DFT results

| Crystal | Space group | System | Method | Remark | Result | experimental value |
|---|---|---|---|---|---|---|
| Al1 As1 Cd1 Se1 | Pmm2 | - | HSE06, on the structure from r2SCAN+rVV10, of the electrons alone, at long wavelengths | - | birefringence in HSE06 0.088; refractive index in HSE06 2.702 | - |
| Mg1 Na2 O8 Si3 | P21 | - | HSE06 | without LO-TO splitting | highest zone-center phonon 1107 cm-1 | - |
| C54 TiSi2 | Fddd | - | r2SCAN | - | volume 14.0 Å³/atom | volume 14.14 Å³/atom (diffraction) |
| Mg1 Se1 Te1 Zn1 | R3m | - | r2SCAN+rVV10 | - | lattice thermal conductivity along a at 300 K by the Boltzmann equation in r2SCAN 15.03 W/(m K); lattice thermal conductivity along b at 300 K by the Boltzmann equation in r2SCAN 15.03 W/(m K); lattice thermal conductivity along c at 300 K by the Boltzmann equation in r2SCAN 11.01 W/(m K); free path beyond which half of the heat is carried at 300 K by the Boltzmann equation in r2SCAN 111.3 nm; mean lattice thermal conductivity with one isotope of each element at 300 K by the Boltzmann equation in r2SCAN 14.35 W/(m K); share of the heat-carrying phonons' scattering that is by four-phonon collisions at 300 K by the Boltzmann equation in r2SCAN 15.4 % | - |
| Be1 Se4 Zn3 | P-43m | - | r2SCAN | - | calculated least direct gap 2.48 eV | - |
| (110) Ag2 Ru1 Sc8 surface | C2/m | - | r2SCAN | - | work function 3.13 eV | - |
| (110) Cd1 Ni2 Sc6 surface | Immm | no spin | r2SCAN | - | work function 3.52 eV | - |
| tetragonal double perovskite Sr2GaSbO6 | - | - | HSE06 | - | calculated least direct gap 3.21 eV | - |
| Li4NiFe3(PO4)4 | Pm | - | r2SCAN+U | - | shear modulus 54 GPa; Young's modulus 139 GPa | - |
| ternary skutterudite Rh2Ge3Se3 | R-3 | - | r2SCAN | - | density 6.92 g/cm³; energy above competing phases -57 meV/atom; cohesive energy 4.31 eV/atom | RhGe1.5Se1.5 (alloy, skutterudite-type, ordered anions, R-3): density 7.03 g/cm³ (298 K, X-ray density) |
| Ca2 O8 P2 Sr1 | R-3m | - | r2SCAN | - | density 3.88 g/cm³; energy above competing phases 21 meV/atom; cohesive energy 5.85 eV/atom | - |
| Au7 Rh1 | Fm-3m | - | r2SCAN | - | density 18.07 g/cm³; energy above competing phases 71 meV/atom; cohesive energy 3.60 eV/atom; states at Fermi level 0.59 per eV per atom | - |
| O8 Sr6 Zr1 | Fm-3m | - | HSE06 | - | lattice thermal conductivity along a at 600 K by the Boltzmann equation in HSE06 2.34 W/(m K); lattice thermal conductivity along b at 600 K by the Boltzmann equation in HSE06 2.34 W/(m K); lattice thermal conductivity along c at 600 K by the Boltzmann equation in HSE06 2.34 W/(m K); free path beyond which half of the heat is carried at 600 K by the Boltzmann equation in HSE06 17.0 nm; mean lattice thermal conductivity with one isotope of each element at 600 K by the Boltzmann equation in HSE06 2.34 W/(m K); share of the heat-carrying phonons' scattering that is by four-phonon collisions at 600 K by the Boltzmann equation in HSE06 11.9 % | - |
| Ba1 S3 | P-421m | - | a model fitted to full electron-phonon transport (PBEsol, on bands fitted to HSE06's) | - | best power factor with electrons, as a mean over directions, by a model fitted to full matrix elements 4.2 μW/(cm K²) | - |
| Al1 O3 Si1 | P-31m | - | HSE06 with independent particles, at long wavelengths | - | long-wave birefringence by independent particles on HSE06's bands 0.004; long-wave refractive index by independent particles on HSE06's bands 1.68 | - |
| LaZrO2N | Pnma | - | r2SCAN's bands fitted to HSE06's (with spin-orbit coupling) | - | band gap of the bands used, in HSE06 with spin-orbit coupling 2.84 eV | - |
| Ge1 Si1 Ta1 | P3212 | - | r2SCAN, for the best-conducting or the mean polarisation | above a zero of ε1 at 0.83 eV that is too damped to count | energy of the lowest plasmon for the best-conducting or the mean polarisation 20.31 eV | - |
| (10-17) Mo1 O6 V3 surface | R32 | - | r2SCAN+rVV10 | - | surface energy 1.96 J/m2 | - |
| Ge2 Ta1 | P6222 | - | optB86b-vdW | - | density 11.21 g/cm³; energy above competing phases -35 meV/atom; states at Fermi level 0.41 per eV per atom | density 11.392 g/cm³ (CrSi2 type, X-ray density) |
| La3 Sr1 Te4 | Cmmm | - | r2SCAN | - | volume 34.9 Å³/atom | - |
| ilmenite-type LiAsO3 | - | - | Meep, on r2SCAN with the gap of HSE06 | - | efficiency of a flat lens's zone at 365 nm 40.7 % | - |
| Ga1 P1 Pd5 | P4/mmm | - | r2SCAN | - | magnetic moment 0.00 μB/atom | - |
| Bi2Si3O9 | P63/m | - | r2SCANh | - | formation energy -2.46 eV/atom | - |
| Bi1 Ga1 Se3 | P21/m | - | r2SCAN | - | bulk modulus 20 GPa | - |
| Ge1 Te3 Tl3 | P-1 | - | the Wannier-Mott model (on r2SCAN's masses and permittivity) | by the Wannier-Mott model | calculated binding energy of the exciton that the optical gap counts 0.03 eV | - |
| Cu6 Th5 | Cmmm | - | r2SCAN | - | bulk modulus 82 GPa | - |
| Cu2 Si1 Te4 Zn1 | I-42m | - | HSE06+D3 | - | calculated least direct gap 1.30 eV; density 5.95 g/cm³; energy above competing phases -7 meV/atom | band gap 1.47 eV (stannite, 300 K, direct), density 5.77 g/cm³ (stannite, 300 K, X-ray) |
| Li2 Mn1 S4 Si1 | I-4 | - | r2SCAN | - | shear modulus 19 GPa; Young's modulus 50 GPa | - |
| open-framework Si (Si24) | - | - | r2SCAN | - | density 2.15 g/cm³; energy above competing phases 110 meV/atom; cohesive energy 4.56 eV/atom | density 2.163 g/cm³ (Si24); Si (Fd-3m): cohesive energy 4.63 eV per atom (0 K) |
| thortveitite (Sc2Si2O7) | - | wavelength: 193, thickness: 2000, diameter: 50, bias: 3, gap: HSE06, bands: semilocal, electron mobility: 41 | HSE06, without spin-orbit coupling | with an input set by hand | calculated band gap in the photodiode 6.39 eV | - |
| Ca1 O6 Sr5 | C2/m | - | r2SCAN | - | volume 16.6 Å³/atom | - |
| (010) Ag2 Hg1 S2 Se2 Si1 surface | Pmn21 | - | r2SCAN+rVV10 | - | surface energy 0.32 J/m2 | - |